First-principles data

Crystal	Symmetry	Case	Theory	Remark	Mean atomic volume [Å³ per atom]	measured
LaPdGe2Sn	I4mm	-	r²SCAN	-	22.1	-
TiAuAl	#63	-	EAM (force field)	doubtful: it relaxed to a cell whose proportions differ from the given one's by over 8%	17.9	-
Cu4TiTe3S	#8	-	r²SCAN	-	22.0	-
ordered Zn0.5Cd0.5O	#115	-	r2SCAN+D3(BJ)	-	13.8	-
NiPtO3	#148	-	PBEsol	-	10.3	-
InAl2P3	I-4m2	+2% uniaxial strain along [001]	r²SCAN	-	22.2	-
NbW3CN3	#187	-	r²SCAN	-	10.4	-
HfZrN	Pmn21	-	HSE12s+SOC	-	15.6	-
NiAs-type MgTe	-	-	LDA	-	25.9	MgTe (P63mc): volume 33.00 Å³/atom (diffraction)
Sn2Pb4SiO8	I-4m2	-	PBEsol	-	19.1	-
ordered Cs0.5Rb1.5KAs	#156	-	PET-OMAD-S (machine-learned potential)	-	40.3	-
In3GaAlP5	Cm	at 6 GPa	PET-OMat-S (machine-learned potential)	-	22.2	-
hexagonal perovskite Ba5Ta4O15	-	-	PET-OMAD-S+D3(BJ) (machine-learned potential)	-	13.8	volume 14.23 Å³/atom (diffraction)
RbMgBi	#129	ε_biax = -0.75% in the (110) plane	PBEsol	-	34.7	-
YSc4GaN6	#47	-	r²SCAN	-	11.7	-
TiPdGe	P-62m	-1% uniaxial strain along [11-20]	r²SCAN	-	15.5	unstrained TiPdGe (P-62m): volume 15.52 Å³/atom (293 K, diffraction)
WNi3Mg2	#123	-	MS0	-	13.2	-
IrPSe	#31	-	PET-OMat-S+D3(BJ) (machine-learned potential)	-	16.9	-
Mg3Sc2Rh	#123	-	HSE06	-	21.0	-
cinnabar CdTe	-	ε_biax = +2.4% in the (10-10) plane	LDA	-	30.5	unstrained CdTe (F-43m): volume 34.01 Å³/atom (diffraction)
SrYGa	#139	-	HSE06	-	32.8	-
NaBeAs	P4/nmm	-	r²SCAN	-	17.2	NaBeAs (P63/mmc): volume 18.85 Å³/atom (diffraction)
YAgOSe	#129	-	r²SCAN	-	18.3	-
Na2PbZnF6	Fm-3m	-	PBEsol	-	16.6	-
Nb4InZnC2	#187	-	PBEsol	-	14.9	-
Si5C3	#160	-1% uniaxial strain parallel to [0001]	HSE12s	-	12.1	-
RbKMg2Sb2	P4mm	-	vdW-DF2	-	35.0	-
ordered AgW1.5Mo1.5O8	#5	-	r²SCAN	-	11.7	-
ZrTiN2	P-3m1	-	LDA	-	10.3	-
RbMg4Sb3	#123	at 4 GPa	PBEsol	-	26.9	-
CaInCl3	Cmcm	-	SevenNet-l3i5 (machine-learned potential)	-	29.6	-
Sc3ZnC	#221	-	PBEsol	-	17.7	-